Task: estimate the DFT-PBEsol result for the (110) surface of Pb3S2Se [I4/mmm] (6.0 Å film).
Answer: mean distance to the nearest neighbour 2.698 Å, distance between the film's outermost nuclei 2.801 Å and shortest distance between two atoms 2.653 Å

Q: What does DFT-r2SCAN give for nickel (Ni) [Fm3̄m, no. 225]?
A: The density of states within about 0.4 eV of the Fermi level is 1.187 states/eV per atom, the spin polarisation near the Fermi level is -77.28 % and the largest spin moment on one atom is 0.862 μB.
Experiment gives Ni (Fm-3m) an ordered moment of 0.62 μB (for Ni, neutron scattering).

Task: estimate the MACE-MPA-0 (machine-learned potential) result for a neutral N vacancy (site 4 of 8) in SiGe5N8 [Pm] (28-atom cell, from the pure elements).
Answer: defect formation energy 2.00 eV

Task: estimate the PBE+D3(BJ) result for BiAsN₂F₂ [C2/c, no. 15].
Answer: computed band gap 2.17 eV

Q: What does optB88-vdW give for a Hf(Ti) center in C54-titanium disilicide (1 in 12)?
A: The density of states within about 0.4 eV of the Fermi level is 0.353 states/eV per atom.

Task: estimate the DFT-PBEsol result for InAl₂GaO₆ [R3, no. 146].
Answer: shear modulus (Hill average) 101.3 GPa, Young's modulus (Hill average) 262.0 GPa, elastic constant C11 383.2 GPa, elastic constant C12 168.1 GPa, elastic constant C13 118.1 GPa and elastic constant C33 333.5 GPa

Q: What does PBE+D3(BJ) give for a neutral Se(S) center (site 5 of 5) in Zn₃Mg₃S₅Se [P3m1, no. 156] (36-atom cell, from the pure elements) (remark: doubtful: it includes the strain energy of another functional's geometry)?
A: The defect formation energy is 0.41 eV.

Q: What does DFT-PBEsol give for a F(C) center in a sheet of carbon (C) (1 in 32)?
A: The height between the outermost atoms is 2.019 Å, the mean distance from the doped site to its 3 nearest neighbours is 2.018 Å and the change in area per atom is -2.275 %.

Q: What does DFT (LDA) give for the (0 1 0) surface of WNbO₄ [Cmmm, no. 65] (7.0 Å film)?
A: The work function is 5.52 eV.

Task: estimate the DFT-HSE06 result for the (1 0 0) surface of SnMg₂SiN₄ [I4̄, no. 82] (4.7 Å film).
Answer: ionization energy 5.03 eV

Task: estimate the DFT-PBE result for the (0 0 1) surface of aluminum orthophosphate (AlPO₄) [P2₁, no. 4] (9.0 Å film).
Answer: surface energy 0.89 J/m2

Task: estimate the WC result for the (1 1 0) surface of ordered Hf₀.₅Ti₀.₅C [P4/mmm, no. 123] (11.2 Å film).
Answer: computed band gap 0.00 eV